Calculated properties

compound & space group & system & theory & remark & result & lab value \\
\hline
Pd-Au-In compound PdAu$_{4}$In$_{2}$ & Cmmm, #65 & neutral vacant Au site (site 1 of 2), 28-atom host supercell, chemical potentials taken from the elemental phases & HSE06 & doubtful: it includes the strain energy of another functional's geometry & formation energy 0.66 eV & - \\
Sc-Pt-Zn compound ScPtZn & Cmcm, #63 & neutral interstitial Pt, calculated in a cell of 36 atoms & PBEsol & - & density of states within about 0.4 eV of the Fermi level 0.474 states/eV per atom & - \\
Hf$_{4}$N$_{3}$ (hafnium nitride) & R3m, #160 & H atom occupying a N lattice site (site 2 of 3), H doping level: 16.7% & rev-vdW-DF2 & doubtful: the average over energy may be far from the value at the Fermi level itself, and can even change the other way & density of states within about 0.4 eV of the Fermi level 0.447 states/eV per atom & - \\
ordered In$_{0.875}$Ga$_{0.125}$Se$_{0.625}$S$_{0.375}$ & P3m1, #156 & neutral vacant S site (site 3 of 3), calculated in a cell of 48 atoms & HSE06+D3(BJ) & - & calculated widest gap near the Fermi level 1.097 eV; calculated gap between filled and empty levels 1.097 eV & - \\
YCuO$_{3}$ (yttrium copper oxide) & Pnma, #62 & Ba atom occupying an Y lattice site, 1/8 substitution & HSE06 & - & calculated widest gap near the Fermi level 0.948 eV; calculated gap between filled and empty levels 0.309 eV; net spin moment of the cell 1 μB; largest spin moment on one atom 0.231 μB & - \\
Ir2Co3NiAl2 & Pmmm & - & r2SCAN & - & density of states within about 0.4 eV of the Fermi level 0.590 states/eV per atom; spin polarisation near the Fermi level -45.35 %; largest spin moment on one atom 1.875 μB & - \\
Ba4In2O & I41/amd & (001) surface, 22.8 Å film & HSE06 & - & work function 2.50 eV & - \\
Pd$_{6}$Sn$_{2}$Si (palladium tin silicide) & - & (10$\bar{1}$0) slab, thickness t ≈ 12 Å (ordered-cell indices) & HISS+SOC & - & work function 4.68 eV & - \\
La$_{2}$Ru$_{2}$Ga$_{2}$C (lanthanum ruthenium gallium carbide) & - & (100) slab, around 13 Å in thickness, indices relative to the ordered structure's axes, outermost Ga exchanged for Si & r2SCAN & - & work function 3.70 eV & - \\
B20 NiSi & - & Cd atom occupying a Ni lattice site, 1/16 substitution & HSE12s & doubtful: the average over energy may be far from the value at the Fermi level itself, and can even change the other way & density of states within about 0.4 eV of the Fermi level 0.295 states/eV per atom & - \\
Cs$_{4}$OBr$_{2}$ & I4/mmm, #139 & - & PBEsol & - & volume 41.8 Å³/atom & - \\
Y-Ru-Ni compound Y$_{4}$Ru$_{3}$Ni & - & (100) slab, thickness ≈ 7 Å, indexed as {110} in the underlying cubic cell, Co substituted for the outermost Ni & r2SCAN & - & magnetic moment 0.31 μB/atom & - \\
Sc4Rh2CuZn & R-3m & (10-10) surface, 3.9 Å film & r2SCAN+rVV10 & - & density of states within about 0.2 eV of the Fermi level 0.839 states/eV per atom & - \\
Y-In-Bi compound YInBi$_{2}$ & P4/mmm, #123 & (110) face, 11.8 Å slab & r2SCAN & - & work function 3.81 eV & - \\
UCu$_2$P$_2$O$_{10}$ & C2/m & neutral O-site vacancy (site 1 of 4), 30-atom host supercell & HISS & doubtful & calculated widest gap near the Fermi level 1.811 eV & - \\
ZnSnO$_{3}$ (zinc tin oxide) & Pnc2, #30 & neutral Sn-on-Zn antisite, 40-atom host supercell, chemical potentials taken from the elemental phases & LDA & doubtful: it includes the strain energy of another functional's geometry & formation energy 1.09 eV & - \\
Zn$_{3}$Ta$_{2}$O$_{8}$ (zinc tantalum oxide) & C2/c, #15 & - & HSE06 & doubtful: it includes the strain energy of another functional's geometry & formation energy -2.32 eV/atom & - \\
Ti$_{8}$CO$_{4}$ & P$\bar{4}$m2, #115 & N atom occupying an O lattice site (site 2 of 3), 1/8 substitution & PBEsol & - & density of states within about 0.4 eV of the Fermi level 0.649 states/eV per atom & - \\
V$_{4}$N$_{3}$ (vanadium nitride) & - & (100) slab, slab thickness of about 8 Å & BEEF-vdW & - & work function 3.75 eV & - \\
Sr2Ag2PBi & P3m1 & - & PET-OMAD-S (machine-learned potential) & without LO-TO splitting & highest zone-center phonon 179 cm-1 & - \\
Y-Co-Zn compound Y$_{2}$CoZn & P4/mmm, #123 & neutral Y-on-Zn antisite, calculated in a cell of 32 atoms & r2SCAN & - & mean outward shift of the defect site's first shell of neighbours 0.025 Å; largest shift of a host atom 0.137 Å & - \\
SnGeBi$_{2}$Se$_{5}$ & Cm, #8 & (010) face, 8.7 Å slab & rSCAN & - & ionization potential 4.92 eV & - \\
Th$_{2}$NSbO & I$\bar{4}$m2, #119 & - & MACE-MPA-0 (machine-learned potential) & - & formation energy -2.29 eV/atom & - \\
Ni$_{4}$Zn$_{3}$Ge (nickel zinc germanide) & Fmmm, #69 & - & r2SCAN & - & lattice constant a 5.436 Å; lattice constant b 5.438 Å; lattice constant c 12.72 Å; density 8.899 g/cm³; mean distance to the nearest neighbour 2.476 Å; mean distance from Zn to its 12 nearest neighbours 2.575 Å & - \\
KGeVCl$_{6}$ & P312, #149 & (11$\bar{2}$0) face, 9.8 Å slab & LDA & doubtful: it includes the strain energy of another functional's geometry & surface energy 0.25 J/m2 & - \\
SrSnO$_{3}$ (strontium tin oxide) & C222$_{1}$, #20 & - & r2SCAN50 & - & calculated widest gap near the Fermi level 7.032 eV; calculated gap between filled and empty levels 7.032 eV & SrSnO3 (Pnma): band gap 3.93 eV \\
Bi2SiO5 & Cmc21 & - & MACE-MPA-0 (machine-learned potential) & - & volume 14.6 Å³/atom & - \\
PdSnS$_{4}$ (palladium tin sulfide) & C2/m, #12 & neutral Sn-on-Pd antisite, 36-atom host supercell, chemical potentials taken from the elemental phases & r2SCAN+D3(BJ) & - & formation energy -0.75 eV & - \\
YLaSbO$_{2}$ & I4mm, #107 & neutral vacant Sb site, calculated in a cell of 25 atoms & r2SCAN & doubtful: the cell's symmetry or starting geometry may have kept it from a lower structure & density of states within about 0.4 eV of the Fermi level 0.214 states/eV per atom & - \\
kotulskite (PdTe) & - & (10$\bar{1}$0) face, 7.2 Å slab & r2SCAN+rVV10 & - & calculated band gap 0.00 eV & bulk PdTe (P63/mmc): band gap 0 eV (a metal, no gap) \\
Nb-Ru-Ni-Al compound NbRuNiAl & I$\bar{4}$m2, #119 & (100) face, 8.0 Å slab & PET-OMat-S (machine-learned potential) & - & surface energy 2.14 J/m2 & - \\
Ta$_{3}$S$_{4}$ (tantalum sulfide) & P6$_{3}$/m, #176 & Se atom occupying a S lattice site (6-fold site), 1/16 substitution & HSE06 & - & density of states within about 0.4 eV of the Fermi level 0.297 states/eV per atom & - \\